DFT results

Within r2SCANh, Ga4SnS7 in Pc (on the r2SCAN structure) is found to have a theoretical minimum direct band gap of 3.51 eV. As measured, Ga4SnS7 (Pc) has a band gap of 3.1 eV.

Within LAK, hexagonal tungsten carbide in P-6m2 is found to have a bulk modulus B<sub>0</sub> of 395 GPa. Experiment gives it a bulk modulus of 384 GPa (multi-anvil XRD equation of state).

3C-gallium phosphide was studied in r2SCAN, where its V/N equals 20.2 Å^3/atom. As measured, GaP (F-43m) has a volume of 20.24 Å³/atom (diffraction).

Within r2SCAN, tetragonal Cr<sub>5</sub>Ge<sub>3</sub> in I4/mcm is found to have a heat of formation of -0.02 eV per atom.

cubic Laves phase cerium dialuminide was studied in PBEsol, where its rigidity modulus μ of the isotropic aggregate equals 49.9 GPa, its orientation-averaged Young's modulus equals 123 GPa, its isotropic Poisson's ratio equals 0.236, its elastic stiffness coefficient c<sub>11</sub> equals 169 GPa, its elastic stiffness coefficient c<sub>12</sub> equals 32.4 GPa and its elastic stiffness coefficient c<sub>13</sub> equals 32.4 GPa. In experiments on it, the Poisson's ratio is 0.168.

Within MS2, sphalerite zinc selenide is found to have a TO phonon frequency at Γ of 206 cm^-1. Experiment gives it a zone-centre TO phonon of 209 cm⁻¹ (zincblende, 298 K).

Within HSEsol, cubic perovskite potassium manganese fluoride is found to have a heat of formation of -2.96 eV per atom.

Within rVV10, tetragonal Ru<sub>2</sub>Ge<sub>3</sub> is found to have a theoretical band gap of 0.44 eV. Experimentally, Ru2Ge3 (P-4c2) has a band gap of 0.34 eV (tetragonal (high-temperature), high-temperature phase, from resistivity, resistivity vs temperature).

B2 ruthenium aluminide in Pm-3m was studied in BLYP, where its bulk modulus B<sub>0</sub> equals 184 GPa. As measured, it has a bulk modulus of 208 GPa.

orthorhombic sodium ferrite in Pna2<sub>1</sub> was studied in PET-OMATPES (a learned potential that was trained on r2SCAN), at its own relaxed structure and not DFT's, where its heat of formation equals -1.69 eV per atom. As measured, it has a formation enthalpy of -698.3 kJ/mol (orthorhombic, 298 K).

rock-salt barium oxide in Fm-3m was studied in PBEsol, where its highest Γ phonon frequency (with NAC) equals 394 cm^-1 and its LO(Γ) frequency equals 394 cm^-1. When BaO (Fm-3m) is measured, the zone-centre LO phonon is 440 cm⁻¹.

hexagonal NbCo<sub>3</sub> in P6<sub>3</sub>mc was studied in r2SCAN, where its spin magnetic moment μ<sub>S</sub> on the niobium atom equals 0.30 Bohr magnetons and its spin magnetic moment μ<sub>S</sub> on the cobalt atom equals 1.82 Bohr magnetons.

tetragonal CsPb<sub>2</sub>Br<sub>5</sub> was studied in optB86b-vdW, where its heat of formation equals -1.21 eV per atom.

Within r2SCAN, monoclinic gold monoselenide in C2/m is found to have a heat of formation of -0.11 eV per atom. In experiments on it, the formation enthalpy is -8.36 kJ/mol, or -0.0433 eV per atom (with 3–5% of the gold replaced by silver, at 298 K, by solid-state galvanic cells).

Within B3LYP, rock-salt LaTe in Fm-3m is found to have a V/N of 35.4 Å^3/atom. Experiment gives it a volume of 32.91 Å³/atom (diffraction).

Within r2SCAN+rVV10, rock-salt europium telluride in Fm-3m is found to have a V/N of 34.4 Å^3/atom. Measurements on EuTe (Fm-3m) find a volume of 35.68 Å³/atom (diffraction).

brownmillerite-type Sr<sub>2</sub>Co<sub>2</sub>O<sub>5</sub> in Ima2 was studied in r2SCAN, where its theoretical minimum direct band gap equals 0.70 eV.

tetragonal Pb<sub>2</sub>MnO<sub>4</sub> in P-42<sub>1</sub>c was studied in BEEF-vdW, where its V/N equals 16.1 Å^3/atom. Measurements on it find a volume of 14.98 Å³/atom (diffraction).

Within PBE, monoclinic nickel tungstate (remark: of the electrons alone, at long wavelengths) is found to have an index of refraction (n) of 2.88 and a double refraction of 0.192.

monoclinic Na<sub>2</sub>CdGe<sub>2</sub>Se<sub>6</sub> in Cc (r2SCAN+rVV10 optimized structure) was studied in HSE06, where its theoretical band gap equals 2.44 eV.

antifluorite potassium selenide in Fm-3m was studied in r2SCAN0, where its theoretical band gap equals 3.88 eV.

Within vdW-DF-cx, hexagonal tungsten tetraboride in P6<sub>3</sub>/mmc is found to have an elastic stiffness coefficient c<sub>33</sub> of 973 GPa, an elastic stiffness coefficient c<sub>44</sub> of 160 GPa and an elastic stiffness coefficient c<sub>66</sub> of 217 GPa.

hexagonal Mn<sub>3</sub>Sn in P6<sub>3</sub>/mmc was studied in r2SCAN+rVV10, where its cohesive energy equals 3.52 eV per atom.

helvine (Be<sub>3</sub>Mn<sub>4</sub>Si<sub>3</sub>O<sub>12</sub>S) was studied in RPBE, where its rigidity modulus μ of the isotropic aggregate equals 44.9 GPa, its orientation-averaged Young's modulus equals 118 GPa, its isotropic Poisson's ratio equals 0.310, its elastic stiffness coefficient c<sub>11</sub> equals 152 GPa, its elastic stiffness coefficient c<sub>12</sub> equals 79.1 GPa and its elastic stiffness coefficient c<sub>13</sub> equals 79.1 GPa.